[PBE] MnS (I-4m2), Bi_Mn center, substitution level 1/16: total spin moment per cell = 4 μ_B, largest local spin magnetic moment μ_spin = 3.840 μ_B
[LDA] 2H-Au (0001) surface, 21.9 Å thin film (remark: doubtful: the k-mesh, or the interpolation on it, may be too coarse): workfunction = 5.64 eV; vs measured: Au (phase not stated): work function = 5.1 eV (measured in UHV)
[PBEsol] NiS (001) surface (Fm-3m), 14.0 Å thin film: workfunction = 5.25 eV
[PBE] ordered In0.5Ga0.5N (11-20) surface (P3m1), 8.5 Å thin film: surface energy = 1.19 J m⁻²
[PBEsol] ordered Ga0.2Al0.8P (100) surface (I-4), 8.6 Å thin film: mean nearest-neighbour distance = 2.316 Å, vertical distance between the film's topmost and bottommost nuclei = 7.883 Å, shortest interatomic distance d_min = 2.293 Å
[HSE06@PBE] corundum-type In2O3 (R-3c), (0001) surface, 12.1 Å film: theoretical Eg (direct) = 2.681 eV; vs measured: bulk In2O3 (cubic, Ia-3): band gap = 2.8 eV
[PBEsol] Ti2N2O (Cmc21): CBM effective mass = 0.93 m_0
[HSE06@PBE] ordered AlAs0.5P0.5 (11-20) surface (P3m1), 9.9 Å thin film: theoretical Eg (direct) = 2.534 eV
[HSE06] anhydrite (CaSO4), (001)-oriented surface, 7.0 Å thin film: theoretical E_gap = 7.13 eV
[PBE+D3(BJ)] Ga2AlN2As (P3m1), C_N center (next to 4 Ga), substitution level 1/8 (remark: doubtful: it includes the strain energy of another functional's geometry): energy of substitution = 1.02 eV
[PBE] ordered Hf0.5Zr0.5Al3 (I4mm): density of states within about 0.2 eV of the Fermi energy = 0.276 states/eV per atom
[PBEsol] B2 NiAl (Pm-3m), (110) surface, 10.2 Å film: workfunction = 4.85 eV; vs measured: work function = 4.81 eV (CsCl structure (B2), (110) face, photoemission low-energy cutoff)
[PET-MAD-S 1.6 (machine-learned potential)] In2Ga4PSb5 (Pm), Te_Sb center (site 2 of 5), substitution level 1/10: energy of substitution = -0.16 eV
[PBEsol] Te8Se (100) surface (C2), 14.8 Å thin film: surface energy = 0.21 J m⁻²
[r2SCAN] cristobalite-type BAsO4, neutral V_B center, supercell of 30 atoms: theoretical widest gap in the density of states around EF = 2.026 eV, theoretical E_LUMO − E_HOMO = 2.026 eV
[WC] SnSi4C3Ge2 (P3m1), neutral V_C center (site 2 of 3), supercell of 30 atoms: density of states within about 0.4 eV of the Fermi energy = 0.199 states/eV per atom